* Al$_3$MgBa$_2$Ge$_4$ [C222, no. 21], Pb$_{\mathrm{Al}}$ (5-fold site), 1 out of 9: r2SCAN+rVV10+SOC density of states within about 0.4 eV of the Fermi energy 0.286 states/eV per atom
* CaSr$_2$Ba$_3$O$_6$ [P-62m, no. 189]: r2SCAN meta-GGA mass density 5.507 g/cc, avg. NN distance r$_{NN}$ 2.567 Å, a 6.286 Å, c 6.374 Å, average distance d$_{avg}$ from Sr to the 6 nearest atoms 2.604 Å, average distance d$_{avg}$ from Ca to the 6 nearest atoms 2.515 Å
* In3Ga2Al3As8 [Cm], Ge substituting for Al (site 1 of 3), 1 in 9: DFT (PBEsol) calculated width of the largest electronic gap close to E$_F$ 0.230 eV, calculated E$_{gap}$ (HOMO-LUMO) 0.000 eV
* HfSi$_2$ [C2/c, no. 15], Ni$_{\mathrm{Si}}$ (next to 6 Hf and 2 Si), 1 out of 20: r2SCAN meta-GGA substitutional energy -0.25 eV
* TaNb2Ru3GeSi2 [Amm2]: N12 (remark: doubtful: the cell and its end members may not have kept one structure) energy relative to the composition-weighted average of Ta$_3$Ru$_3$GeSi$_2$ and Nb$_3$Ru$_3$GeSi$_2$ in their P-62m forms -1.376 meV atom⁻¹
* AlNb$_4$GeC$_2$(11-20) slab [P-6m2, no. 187], 7.9 Å thin film: HSE06 hybrid DFT vacuum work function 3.76 eV
* BaP$_2$O$_4$H$_4$ [Ccce, no. 68], neutral V$_{\mathrm{H}}$, vs. pure elements, 44 atoms/cell: rVV10 formation enthalpy 1.41 eV
* Ba2In2O5 [C2/m]: DD-RSH-CAM calculated energy gap 4.26 eV [measured: Ba2In2O5 (Ima2): optical gap = 2.94 eV (at an unstated temperature, by diffuse reflectance spectroscopy, on a polycrystal)]
* Cu$_3$TiO$_4$(010) slab [Cm, no. 8], 7.3 Å thin film: HISS vacuum work function 6.29 eV
* BaCF [C2/m, no. 12], As$_{\mathrm{C}}$, 1 out of 8: MS1 net μ$_{spin}$ per cell 1 Bohr magnetons, maximum local spin moment 0.227 Bohr magnetons
* MnKCO$_3$F [P-6c2, no. 188], Cr$_{\mathrm{Mn}}$, 1 out of 6: DD-r2SCANH (remark: not the ground state) calculated width of the largest electronic gap close to E$_F$ 6.340 eV, calculated E$_{gap}$ (HOMO-LUMO) 6.340 eV, net μ$_{spin}$ per cell 29 Bohr magnetons, maximum local spin moment 4.473 Bohr magnetons
* Mg2Y2Rh4Sn3Si [Cm]: PET-OMat-S (machine-learned potential) K$_0$ 95 GPa
* Co$_2$NbMg [Fm-3m, no. 225]: SevenNet-0 (machine-learned potential) average volume per atom 13.9 Å³/atom
* Ni$_2$IrSb$_6$(10-11) slab [P-31m, no. 162], 11.3 Å thin film: HSE06 hybrid DFT density of states within about 0.2 eV of the Fermi energy 0.296 states/eV per atom
* Mg$_2$SiO$_4$ [Cmc2$_1$, no. 36], Ge$_{\mathrm{Mg}}$ (6-fold site), 1 out of 20: AM05 (remark: doubtful: it includes the strain energy of another functional's geometry) substitutional energy 5.16 eV
* ordered Sn$_{0.1875}$Ge$_{0.1875}$Si$_{0.625}$ [Cm, no. 8], In$_{\mathrm{Ge}}$ (site 1 of 3), 1 out of 6: vdW-DF2 (remark: doubtful: it includes the strain energy of another functional's geometry) substitutional energy 0.69 eV
* Ba2CuGa3Al4 [P-4m2]: MGGAC density of states within about 0.4 eV of the Fermi energy 0.326 states/eV per atom
* Ga2Te4Se [C2/m]: DFT-LDA ΔE$_f$ -0.20 eV atom⁻¹
* Ni$_3$CoMo$_2$Si$_6$ [Pm, no. 6]: DFT (PBEsol) density of states within about 0.4 eV of the Fermi energy 0.511 states/eV per atom, energy relative to the composition-weighted average of MoNi$_2$Si$_3$ and MoCo$_2$Si$_3$ in their R3m forms 8.495 meV atom⁻¹
* Ga$_3$AgAu$_4$Ca$_2$ [P-4m2, no. 115], neutral V$_{\mathrm{Ga}}$ (8-fold site), simulation box of 30 atoms: r2SCAN meta-GGA density of states within about 0.4 eV of the Fermi energy 0.376 states/eV per atom
* CuBC$_4$N$_4$ [P-43m, no. 215], Hg$_{\mathrm{Cu}}$, 1 out of 4: PBEsol+U net μ$_{spin}$ per cell 1 Bohr magnetons, maximum local spin moment 0.267 Bohr magnetons
* Sc6Si2Te3Se [P-1]: WC density of states within about 0.4 eV of the Fermi energy 0.385 states/eV per atom
* ZnCu$_2$Zr(110) slab [Fm-3m, no. 225], 10.8 Å thin film: DFT-LDA density of states within about 0.2 eV of the Fermi energy 0.489 states/eV per atom
* ordered SrSi$_{0.5}$Ge$_{0.5}$F [Cm, no. 8]: r2SCAN meta-GGA calculated energy gap 0.85 eV